strontium titanium germanide SrTiGe$_{3}$ [#194] / r2SCAN (remark: the magnetic order is undecided) / largest local moment 0.07 Bohr magnetons / μ$_{0M}$ 0.01 T / magnitude of the spin polarisation P at the Fermi energy 14 % / magnetic energy difference ΔE = E$_{other}$ − E$_{FM}$ (lowest-energy other order) 0.0 meV per magnetic atom
LiPd2Cu [R-3m] / PBEsol / ρ 8.83 g cm⁻³ / density of states at the Fermi level 0.42 per eV per atom
Li4AgF5 [C2/m] / r2SCAN / ΔE$_{f}$ -2.7 eV per atom
boron nitride [#186] / optB86b-vdW / volume 9 A^3/atom; vs measured: BN (F-43m): volume 5.91 Å³/atom (diffraction)
LuMnFe$_{2}$Be$_{2}$ intermetallic [#65] / r2SCAN / ρ 7.51 g cm⁻³ / E$_{compound}$ − E$_{competing}$ phases 114 meV/atom / E$_{coh}$ 4.13 eV per atom / density of states at the Fermi level 0.52 per eV per atom
cesium cobalt ruthenium arsenide CsCoRuAs$_{2}$ [#119] / r2SCAN / net magnetic moment μ 0.0 Bohr magnetons per atom
SrGeH [#63] / PBEsol / ΔE$_{f}$ -0.5 eV per atom
SrTl$_{3}$ intermetallic [#221] / r2SCAN / volume 30 A^3/atom
K2Sn2O3 [I213] / an independent-particle absorption spectrum (r2SCAN+rVV10, shifted to HSE06's gap) / ε$_{∞}$ (IPA) 4.71 / Δn(ω→0) in the IPA 0.000 / static refractive index in the independent-particle approximation 2.17 / polarization-dependent absorption edge shift 0.00 eV / calculated blueshift of the optical absorption onset from the electronic band gap 0.05 eV
lithium molybdenum fluoride Li$_{3}$MoF$_{6}$ [#146] / a learned potential, quasi-harmonic to first order, on a structure that the potential relaxed and DFT didn't / α$_{L}$ (directional avg., 300 K, ML potential) 29.7 ppm/°C / MLIP-predicted mode-averaged Gruneisen parameter at T = 300 K 1.55 / α$_{V}$ K$_{T}$ (300 K, ML potential) 5.07 MPa/K / a-axis CTE at 300 K (MLIP) 28.0 ppm/°C / α$_{b}$ (300 K, MLIP) 28.0 ppm/°C / linear thermal expansion coefficient α$_{c}$ at 300 K calculated with a machine learning interatomic potential 33.2 ppm/°C
potassium sodium silver phosphide KNa$_{2}$Ag$_{3}$P$_{2}$ [#166] / HSE06 / calculated bandgap 1.1 eV
cation-ordered rock salt lithium orthoniobate / G0W0 from r2SCAN / lowest direct QP gap from one-shot GW starting from r2SCAN 6.44 eV / energy difference between the lowest direct and fundamental quasiparticle gaps (G₀W₀, r²SCAN starting point) 0.03 eV
bismuth sulfobromide [#62] / r2SCAN+rVV10 (remark: without LO-TO splitting) / highest Γ-point phonon frequency 290 cm^-1; vs measured: highest zone-centre phonon 286.7 cm⁻¹ (Raman spectroscopy)
thortveitite-type indium disilicate, gap: G0W0 / the Bethe-Salpeter equation (on r2SCAN's bands, from G0W0's gap) / calculated first bright exciton energy (based on the G0W0 gap) 5.35 eV
LiNiAl$_{5}$ intermetallic [#123] / PBEsol / net magnetic moment μ 0.0 Bohr magnetons per atom
RhBO$_{3}$ [#167] / r2SCAN / average sound velocity v$_{m}$ 4.87 km s⁻¹ / max. P-wave velocity V$_{P}$ over all directions 9.29 km s⁻¹ / minimum sound velocity over all directions 3.65 km s⁻¹ / polycrystalline acoustic impedance 48.1 MRayl / minimum lattice thermal conductivity at 300 K (Cahill model) 1.57 W m⁻¹ K⁻¹
orthorhombic ZnGeN2 [Pna21] / HSE06 / calculated bandgap 3.3 eV; vs measured: band gap 3.2 eV
SbSBr [P21/m], gap: own, wavelength: 589, thickness: 500 / r2SCAN+D4 with independent particles and r2SCAN+D4's gap / ε$_{∞}$ (IPA) 7.85
lithium zinc molybdenum nitride Li$_{2}$ZnMo$_{2}$N$_{4}$ [#186], temperature: 300 / r2SCAN / maximum directional lattice thermal conductivity at 300 K from the Boltzmann transport equation with r2SCAN 20.83 W m⁻¹ K⁻¹ / lattice contribution to the thermal conductivity at 300 K (directional average, single isotope per element, r2SCAN + BTE) 16.29 W m⁻¹ K⁻¹ / τ$_{4ph}$⁻¹/τ$_{tot}$⁻¹ for heat-carrying modes (r2SCAN-BTE, T = 300 K) 10 % / Λ$_{50}$ at 300 K (phonon BTE, r2SCAN) 17.0 nm / r2SCAN-BTE κ$_{l}$ ∥ a at 300 K 20.83 W m⁻¹ K⁻¹ / component of the lattice thermal conductivity tensor along b at 300 K (DFT-r2SCAN, BTE) 20.83 W m⁻¹ K⁻¹
LuYMg2Hg4 [P4/mmm] / r2SCAN / ρ 10.44 g cm⁻³ / E$_{compound}$ − E$_{competing}$ phases -1 meV/atom / E$_{coh}$ 2.21 eV per atom / density of states at the Fermi level 0.29 per eV per atom
NiGe3P4 [I-42m] / r2SCAN+rVV10 / volume 19 A^3/atom
YbNiSiF [#129] / r2SCAN / ρ 7.74 g cm⁻³ / E$_{compound}$ − E$_{competing}$ phases 86 meV/atom / E$_{coh}$ 4.96 eV per atom / density of states at the Fermi level 0.55 per eV per atom
KSnSeCl [#31] / r2SCAN+rVV10 / volume 29 A^3/atom
Li$_{2}$ZnAl intermetallic [#216] / PBEsol / 300 K nanowire resistivity for a square cross section 8 nm on a side 17.5 μΩ·cm
rubidium copper bromide RbCuBr$_{2}$ [#140] / r2SCAN+rVV10 / ρ 4.04 g cm⁻³ / E$_{compound}$ − E$_{competing}$ phases 43 meV/atom / E$_{coh}$ 3.11 eV per atom
calcium copper zinc silicide CaCuZnSi$_{2}$ [#119] / r2SCAN+rVV10 / net magnetic moment μ 0.0 Bohr magnetons per atom
MgIn$_{2}$ intermetallic [#139], wavelength: 633, thickness: 10 / PBEsol / minimum plasma energy over polarizations 8.16 eV / ω$_{p}$,mid/ω$_{p}$,max (principal values) 1 / power reflection coefficient at 633 nm 91 % / localized surface plasmon resonance quality factor −ε$_{1}$/ε$_{2}$ at 633 nm 2.86 / lightness index L* 96 / CIELAB red–green component 0.00
hafnium tin carbide MAX phase, wavelength: 800, thickness: 10 / PBEsol / CIE 1976 colour parameter b* -1 / metric chroma (C*) 1 / solar absorptance of a flat surface 46 % / daylight transmittance at a film thickness of 10 nm 25 % / width of the spectral range with hyperbolic behavior 0.00 eV / polarization contrast in reflectance at 800 nm 13 points
CaPbS2 [P4/mmm] / vdW-DF-cx / volume 24 A^3/atom
(NO$_{2}$)H$_{4}$F$_{5}$ [#5] / optB86b-vdW / volume 11 A^3/atom
strontium gold gallium silicide Sr$_{2}$Au$_{2}$GaSi [#187] / r2SCAN / ΔE$_{f}$ -0.7 eV per atom
Cd(NO3)Br [Pc] / DD-r2SCANH with spin-orbit coupling / calculated bandgap 5.8 eV